Crystal, Space group, System, Functional, Remark, Result, experiment
Ti7Cu3Al4, P4mm, -2% biaxial strain in the (001) plane, GGA-PBE, -, unit-cell parameter a 2.760 Å; cell parameter along the c axis 27.84 Å; crystallographic density Dx 4.961 g/cm^3; average nearest-neighbor distance ⟨dNN⟩ 2.738 Å; shortest Al nearest-neighbour distance 2.760 Å; longest Al–neighbour distance in the first coordination sphere 2.861 Å, -
ZrMoSe4, P-6m2, -, GFN1-xTB (tight binding), doubtful: it relaxed to a cell whose proportions differ from the given one's by over 8%; without LO-TO splitting, top zone-centre optical mode 265 cm-1, -
TaVO5, P2_1/m, -, PBE+D3(BJ), -, mean atomic volume 12.2 Å^3/atom, TaVO5 (Pnma): volume 16.19 Å³/atom (diffraction)
Ni2In-type Co2Ge, -, -, WC, -, computed bandgap 0.00 eV, "band gap 0 eV (hexagonal, metallic, no gap)"
AgCuAs2S2, Pmn21, -3% biaxial strain in the (010) plane, GGA-PBE, -, longest Cu–neighbour distance in the first coordination sphere 2.420 Å; strain perpendicular to the (010) plane 2.585 %, -
Ca2TiVO6, P4/mmm, at 6 GPa, LDA, doubtful, maximum spin magnetic moment on a single atom 0.000 μ_B, -
As3SbSeTe5, Cm, -, PET-OMat-S (machine-learned potential), without LO-TO splitting, top zone-centre optical mode 208 cm-1, -
Li2CoMn3O8, R-3m, -, GGA-PBE, -, crystallographic density Dx 4.519 g/cm^3; average nearest-neighbor distance ⟨dNN⟩ 1.930 Å; unit-cell parameter a 5.737 Å; cell parameter along the c axis 14.14 Å; average distance from the Co site to its 6 nearest neighbors 1.936 Å, -
rock-salt SnSe, Fm-3m, -, CHGNet 0.3.0 (machine-learned potential), -, B0 46 GPa, "SnSe (alpha-SnSe, GeS type, orthorhombic Pnma): bulk modulus 31.1 GPa (synchrotron powder XRD in DAC)"
ordered In0.5Ga0.25Al0.25Sb, Pmm2, -3% axial strain in the [010] direction, GGA-PBEsol, -, "total energy per atom referenced to zero strain 6.149 meV per atom; σ (uniaxial, tension positive) -2.057 GPa", -
Sc2InN3, Immm, -, GGA-PBE, doubtful, hole eff. mass (directional harmonic avg.) 0.588 mₑ, -
NaTl, P4/mmm, "ordered, space group Pm-3m", PET-MAD-S 1.6 (machine-learned potential), doubtful, energy relative to the Fd-3m ordering 22.55 meV per atom, -
SiC7, P-43m, "under biaxial strain of +2.4% in the (001) plane, other dimensions fixed", GGA-PBE, -, lowest Γ-point phonon frequency excluding acoustic modes (imaginary reported as negative) 518.3 cm-1, -
ScAlP2, R3m, -, GGA-PBE, -, hole eff. mass (directional harmonic avg.) 0.589 mₑ, -
AlB5N6, Amm2, at 4 GPa, GFN1-xTB (tight binding), -, conduction-band effective mass 1.12 mₑ, -
AlB2-type VB2, -, -, r²SCAN, -, N(E) within ~0.2 eV of EF 0.382 states/eV per atom; mean carrier speed at the Fermi energy 5.081 10⁵ m/s, -
Ag3In3Sb2, Pmm2, -, TPSS, doubtful: it includes the strain energy of another functional's geometry, formation enthalpy 0.10 eV atom⁻¹, -
Ta3Mo3Ga2C4, P3m1, cell parameters taken from Ta3Mo3Al2C4, GGA-PBE, -, N(E) within ~0.4 eV of EF 0.429 states/eV per atom, -
LiNiO6I, P312, -, GGA-PBE, doubtful, formation enthalpy -0.75 eV atom⁻¹, -
CsScBr2Cl, P4/mmm, (110) in-plane biaxial strain of +2.25%, GGA-PBEsol, -, strain perpendicular to the (110) plane -1.847 %, -
PdAl, Pnma, -, r²SCAN, -, crystallographic density Dx 7.713 g/cm^3; average nearest-neighbor distance ⟨dNN⟩ 2.567 Å; unit-cell parameter a 4.991 Å; cell parameter along the b axis 4.393 Å; cell parameter along the c axis 5.240 Å; average distance from the Al site to its 8 nearest neighbors 2.680 Å, "PdAl (rhombohedral, R-3): density 7.75 g/cm³ (298 K, X-ray density, X-ray diffraction)"
Au10CdSn, C2, +1.5% biaxial strain in the (001) plane, GGA-PBEsol, -, mean atomic volume 18.0 Å^3/atom, -
LaYNb2O8, I-4, cell parameters taken from LaScNb2O8, RPBE, -, computed direct band gap 4.136 eV, -
PbZnS2, P-6m2, -, rev-vdW-DF2, -, formation enthalpy -0.50 eV atom⁻¹, -
ordered InSe0.5S0.5, P-6m2, "under biaxial strain of +1.6% in the (0001) plane, other dimensions fixed", SevenNet-l3i5+D3(BJ) (machine-learned potential), -, total energy per atom referenced to zero strain 4.471 meV per atom; mean in-plane stress σ∥ (positive = tensile) 1.539 GPa, -
ordered ScIn0.5Ga0.5O3, P-3m1, (0001) in-plane biaxial strain of -1.6%, GGA-PBEsol, -, unit-cell parameter a 3.307 Å; cell parameter along the c axis 12.51 Å; crystallographic density Dx 5.195 g/cm^3; average nearest-neighbor distance ⟨dNN⟩ 2.043 Å; shortest O nearest-neighbour distance 1.909 Å; longest O–neighbour distance in the first coordination sphere 2.196 Å, -
ordered GeS0.5Se0.5, -, "2D form, uniaxial ε = +1% along the shortest lattice translation", HSE, -, computed direct band gap 1.496 eV, -
Sn2PtS5Se, P3m1, -1% uniaxial strain along [0001], HSE06@PBE, "doubtful: the step to a band edge, which was taken from another method's bands, may not hold here", computed bandgap 1.00 eV, -
Co2PCl, R3m, at 1 GPa, LDA, doubtful: it relaxed to a cell whose proportions differ from the given one's by over 8%, mean atomic volume 14.7 Å^3/atom, -
Pt, -, -, r²SCAN, -, N(E) within ~0.2 eV of EF 1.776 states/eV per atom; mean carrier speed at the Fermi energy 4.182 10⁵ m/s; Hill shear modulus 57.80 GPa; VRH Young's modulus 161.6 GPa; second-order elastic constant C11 320.6 GPa; second-order elastic constant C12 236.0 GPa, "shear modulus 61 GPa (fcc, commercial purity), Young's modulus 166 GPa (fcc), C11 346.7 GPa (cubic, single crystal), C12 251 GPa (fcc)"
Ta2NbWO8, C2/m, (001) in-plane biaxial strain of +1.2%, GGA-PBE, -, unit-cell parameter a 10.08 Å; cell parameter along the b axis 5.766 Å; cell parameter along the c axis 4.907 Å; crystallographic density Dx 8.930 g/cm^3; average nearest-neighbor distance ⟨dNN⟩ 2.022 Å; shortest Nb nearest-neighbour distance 2.040 Å, -
tetragonal YC2, -, -, revPBE, -, N(E) within ~0.2 eV of EF 0.263 states/eV per atom; mean carrier speed at the Fermi energy 9.180 10⁵ m/s, -